DFT results

Crystal  Space group  Method  Result  experiment
AlZnCa  Pnma, No. 62  r²SCAN  net magnetization 0.00 μB per atom  -
Ta2HfN2  R-3m, No. 166  r²SCAN  formation enthalpy -1.29 eV atom⁻¹  -
RePO4F  P-1, No. 2  r²SCAN+rVV10  formation enthalpy -2.05 eV atom⁻¹  -
AlKICl3  Pna2_1, No. 33  r²SCAN  density 2.28 g/cc; cohesion energy 3.39 eV atom⁻¹  -
SiAs2O5  P-42_1m, No. 113  GGA-PBE  net magnetization 0.00 μB per atom  -
HgKAs  P6_3/mmc, No. 194  GGA-PBE  formation enthalpy -0.37 eV atom⁻¹  -
Mn2Co3Li5O10  C2, No. 5  r²SCAN  V/N 8.5 Å³/atom  -
NiK2Sb2  Cmcm, No. 63  HSE06  calculated minimum vertical gap between the valence and conduction bands 1.21 eV  -
KScW2O8 (potassium scandium double tungstate)  P2/c, No. 13  r²SCAN  V/N 13.3 Å³/atom  -
FeGe3O8  P2/m  r²SCAN+U  V/N 9.6 Å³/atom  -
Ga2Tb  P6/mmm, No. 191  GGA-PBE  formation enthalpy -0.66 eV atom⁻¹  formation enthalpy -216.9 kJ/mol (high-temperature direct synthesis calorimetry)
FeMnNaO3  C222, No. 21  r²SCAN+U  maximum atomic magnetic moment μ_max 4.03 μ_B; Js 0.00 T; ferromagnetic stabilization energy relative to the lowest competing magnetic order -228 meV per magnetic atom  -
cristobalite-type boron arsenate  -  r²SCAN+rVV10  formation enthalpy -1.86 eV atom⁻¹  -
K3LuI6  C2  r²SCAN+rVV10  formation enthalpy -1.60 eV atom⁻¹  -
SrBaO2  P4/mmm, No. 123  r²SCAN  formation enthalpy -2.84 eV atom⁻¹  -
beta-zirconium monosilicide  -  GGA-PBE  formation enthalpy -0.95 eV atom⁻¹  ZrSi (phase not stated): formation enthalpy -35.4 kcal/mol (298 K)
Ni5H  I4/m, No. 87  r²SCAN  V/N 9.1 Å³/atom  -
KCrF3 (potassium trifluorochromate(II))  C2/m, No. 12  a learned potential, on a structure that the potential relaxed and DFT didn't  MLIP-relaxed volume (no DFT relaxation) 14.26 Å³/atom; ΔEf with both energy and relaxation from an ML potential instead of DFT -2.856 eV atom⁻¹; machine-learned force field energy above the hull of competing phases (MLFF-optimised geometry, not optimised by DFT) 12 meV/atom  volume 14.55 Å³/atom (diffraction)
U3LuN4  I4/mmm, No. 139  the learned potential PET-OMATPES, at its own relaxed structure and not DFT's  MLIP-relaxed volume 14.29 Å³/atom; MLFF-predicted E_form after MLFF relaxation -1.657 eV atom⁻¹; formation energy with respect to competing phases, with relaxations and energies from the same ML interatomic potential 43 meV/atom  -
TiAc2O2N2  I4/mmm, No. 139  r²SCANh  V/N 15.0 Å³/atom  -
TaF5 (tantalum(V) fluoride)  I4/m, No. 87  r²SCAN+U  net magnetization 0.00 μB per atom  -
Ca2Ni17  R-3m  r²SCAN  formation enthalpy -0.04 eV atom⁻¹  -
LiAlS2 (lithium aluminum disulfide)  Pna2_1, No. 33  G0W0 with the Bethe-Salpeter equation (from r²SCAN)  calculated optical band gap (G0W0-BSE) 5.75 eV; lowest zero-momentum exciton energy EX (G0W0/BSE) 5.75 eV; calculated exciton binding energy Eb accounted for in the optical band gap 0.55 eV  -
Re3S2I2Br3  C2/m  GGA-PBE  density 4.07 g/cc; energy above the convex hull of competing phases -71 meV/atom; cohesion energy 4.10 eV atom⁻¹  -
Li3MnH6  P21/c  r²SCAN  maximum atomic magnetic moment μ_max 1.53 μ_B; Js 0.30 T; ferromagnetic stabilization energy relative to the lowest competing magnetic order 4.5 meV per magnetic atom  -
Ta3B4C  R-3m, No. 166  GGA-PBE  net magnetization 0.00 μB per atom  -
anhydrite II (anhydrous calcium sulfate)  -  G0W0 with the Bethe-Salpeter equation (from r²SCAN)  lowest zero-momentum exciton energy EX (G0W0/BSE) 9.01 eV; calculated exciton binding energy Eb accounted for in the optical band gap 1.22 eV  -
Be8K5Rb3O12  Pm, No. 6  r²SCAN+rVV10  K0 57 GPa  -
CuSrGeSi2  I4mm, No. 107  r²SCAN  net magnetization 0.00 μB per atom  -
NiCuF4  P2_1/c, No. 14  r²SCAN  maximum altermagnetic spin splitting 0.14 eV; average altermagnetic (AM) splitting of opposite-spin bands 0.027 eV; energy gain of the most stable altermagnetic configuration over the lowest non-altermagnetic one 3.3 meV per magnetic atom  -
tungsten aluminium boride MAB phase  -  GGA-PBE  V/N 11.7 Å³/atom  -
V2AgO5  C2/m, No. 12  r²SCAN  formation enthalpy -2.17 eV atom⁻¹  -